Computed values

crystal, symmetry, system, expt., functional, remark, result
PbHg4S5, Imm2, -, -, MACE-MPA-0 (machine-learned potential), -, bulk modulus B0 40 GPa
chromium diphosphide, "P63/mmc, #194", -, -, r²SCAN, -, hole effective mass (harmonic mean over directions) 0.659 m_e
Sc3Ru3BP2, P-62m, -, -, r2SCAN+SOC, -, average DOS within approximately ±0.2 eV of the Fermi level 0.190 states/eV per atom
AgPt2Zn, "I-4m2, #119", fixed RhPt2Zn cell, -, GGA-PBEsol, -, "average DOS within approximately ±0.2 eV of the Fermi level 0.552 states/eV per atom; average vF 4.668 10⁵ m/s; orientationally averaged unscreened plasma frequency 5.433 eV; ħω_p,ab 5.114 eV; intraband plasma frequency ωp (E ∥ c) 6.023 eV; directionally averaged resistivity–mean free path product 10.33 10⁻¹⁶ Ω m²"
HgInCl, "F-43m, #216", -, -, GGA-PBEsol, -, average volume per atom 30.3 Å³ per atom
HfTiN2O, "I4mm, #107", under biaxial strain of +0.8% in the (110) plane, -, BLYP+U, -, εs 25.9
La3YO, "Pm-3m, #221", external pressure of 0.5 GPa, -, r²SCAN, without LO-TO splitting, highest Γ-point phonon frequency 269 cm-1
barium aluminum tantalate, "Fm-3m, #225", external pressure of 8 GPa, -, LDA, -, average volume per atom 11.7 Å³ per atom
Al2B3N5, "I-4m2, #119", "(100) in-plane biaxial strain of +2%, no out-of-plane cell relaxation", -, HSE, -, calculated smallest valence-to-conduction band gap at the same k-point 4.549 eV; E_strain 14.37 meV per atom; ⟨σ∥⟩ (tension positive) 15.08 GPa
CuSn2GaO4, "C2/m, #12", +2% [001] uniaxial strain, -, HSE, -, lowest zone-center optical phonon frequency (negative if imaginary) 76.82 cm-1
magnesium sulphate, "Pmn21, #31", -, -, HSE, -, calculated smallest valence-to-conduction band gap at the same k-point 8.120 eV
BaCdO2, P3121, -, -, WC, -, E_form -1.95 eV per atom
ZnGa2SnO6, "P-3m1, #164", -, -, rVV10, -, bulk modulus B0 88 GPa
germylsodium, "R3m, #160", -, -, GW (G₀W₀@r2SCAN), -, calculated smallest valence-to-conduction band gap at the same k-point 4.074 eV
Ti6PdSb2, "P-62m, #189", -, -, GGA-PBEsol, -, "elastic constant C33 178.4 GPa; elastic constant C44 79.56 GPa; VRH Poisson's ratio 0.293; speed of sound (longitudinal, polycrystalline) 5.717 km/s; S-wave velocity of the polycrystalline material 3.091 km/s; Debye temperature derived from elastic moduli 395.2 K"
Nb5VMo2, "C2, #5", -1.5% [100] uniaxial strain, -, GGA-PBEsol, -, average volume per atom 16.3 Å³ per atom
Hf2WAu, P4/mmm, -, -, HSE12s, without LO-TO splitting, highest Γ-point phonon frequency 171 cm-1
B8 aluminum arsenide, -, -1% [0001] uniaxial strain, unstrained AlAs (F-43m): volume = 22.67 Å³/atom (diffraction), HSE, -, average volume per atom 17.9 Å³ per atom
MgSn8, I4/mmm, -, -, HSE12s, -, average volume per atom 26.3 Å³ per atom
Cu3Ir4Pb2, P-3m1, -, -, GGA-PBEsol, without LO-TO splitting, highest Γ-point phonon frequency 207 cm-1
CdTe5, "P2/m, #10", -, -, MS1, -, calculated bandgap 0.00 eV
alpha-tin monoselenide, -, shear strain of +4.5% between the [010] and [100] directions, -, optB88-vdW, -, E_strain 0.965 meV per atom; shear stress τ 0.252 GPa
LaHfSbO6, "P312, #149", -, -, revTPSS, doubtful: it includes the strain energy of another functional's geometry, E_form -2.76 eV per atom
Ge5Si, "P3m1, #156", +0.8% [0001] uniaxial strain, -, GLLB-SC, -, calculated bandgap 0.56 eV